First-principles data

* double perovskite Ca2InNbO6: DFT (LDA) volume 12 Å³ per atom [experiment: volume 12.52 Å³/atom (diffraction)]
* Co1 S2 (Pa-3, No. 205): vdW-DF2 volume 16 Å³ per atom [experiment: volume 14.16 Å³/atom (295 K, diffraction)]
* FeB-type YNi: BLYP volume 21 Å³ per atom [experiment: volume 20.34 Å³/atom (diffraction)]
* LiF (Fm-3m): DFT-PBE volume 8 Å³ per atom [experiment: volume 8.17 Å³/atom (diffraction)]
* α-Gd: LAK volume 36 Å³ per atom [experiment: volume 33.05 Å³/atom (106 K, diffraction)]
* gamma-CuTi-type ZrAg: BLYP volume 21 Å³ per atom [experiment: volume 19.85 Å³/atom (diffraction)]
* Cs1 H1 O1 (Cmc21, No. 36): PBE+D3 volume 19 Å³ per atom
* Y2C electride: vdW-DF3-opt2 volume 22 Å³ per atom [experiment: volume 22.71 Å³/atom (diffraction)]
* In1 P1 S4 (I-4, No. 82): rVV10 volume 25 Å³ per atom [experiment: volume 23.87 Å³/atom (diffraction)]
* Heusler Ru2TiSn (Fm-3m, No. 225): DFT (LDA) volume 15 Å³ per atom
* Ni2ZrAl (Fm-3m): MS2 volume 14 Å³ per atom
* S2 Zn1 (Pa-3, No. 205): BLYP volume 19 Å³ per atom
* Er (P63/mmc, No. 194): HSE06+D3 volume 30 Å³ per atom [experiment: volume 30.50 Å³/atom (43 K, diffraction)]
* Al2 Li3 (R-3m, No. 166): r2SCAN+D3 volume 16 Å³ per atom
* Na2 O1 Sb2 Ti2 (I4/mmm, No. 139): r2SCAN+rVV10 volume 20 Å³ per atom [experiment: volume 20.40 Å³/atom (diffraction)]
* Ag5 Cs1 Te3 (P42/mnm, No. 136): DFT-PBEsol volume 26 Å³ per atom [experiment: volume 27.51 Å³/atom (diffraction)]
* La3Si2 (P4/mbm): r2SCAN+rVV10 volume 28 Å³ per atom
* β-PbO2 (P42/mnm): r2SCAN0 volume 14 Å³ per atom [experiment: volume 13.88 Å³/atom (diffraction)]
* Ag1 La1 Sb2 (P4/nmm, No. 129): r2SCAN+rVV10 volume 26 Å³ per atom
* L12 FeNi3: DFT-PBEsol volume 11 Å³ per atom [experiment: volume 11.14 Å³/atom (diffraction)]
* PdH (Fm-3m): vdW-DF3-opt2 volume 9 Å³ per atom [experiment: volume 8.52 Å³/atom (diffraction)]
* Eu1 P2 Zn2 (P-3m1, No. 164): rev-vdW-DF2 volume 19 Å³ per atom
* cubic Laves phase NbCo2: RPBE volume 13 Å³ per atom [experiment: volume 12.95 Å³/atom (diffraction)]
* YPtSb (F-43m): DFT (LDA) volume 23 Å³ per atom [experiment: volume 23.05 Å³/atom (diffraction)]
* CsCl-type TiOs: r2SCAN+D3 volume 14 Å³ per atom [experiment: volume 14.47 Å³/atom (diffraction)]
* Cu1 La1 O1 Te1 (P4/nmm, No. 129): DFT (LDA) volume 19 Å³ per atom
* Nb5Ge3 (I4/mcm): BEEF-vdW volume 17 Å³ per atom
* RbSn2Br5 (I4/mcm): revPBE+D3 volume 32 Å³ per atom
* Cl1 Na1 O3 (P213, No. 198): PET-OMATPES (a learned potential that was trained on r2SCAN), at its own relaxed structure and not DFT's volume 14 Å³ per atom [experiment: volume 14.12 Å³/atom (diffraction)]
* Ni1 Pr1 (Cmcm, No. 63): HSEsol volume 21 Å³ per atom [experiment: volume 22.06 Å³/atom (diffraction)]
* perovskite KCoF3 (Pm-3m, No. 221): revPBE+D3 volume 14 Å³ per atom [experiment: volume 13.49 Å³/atom (diffraction)]
* BiMnO3 (C2/c): vdW-DF2 volume 13 Å³ per atom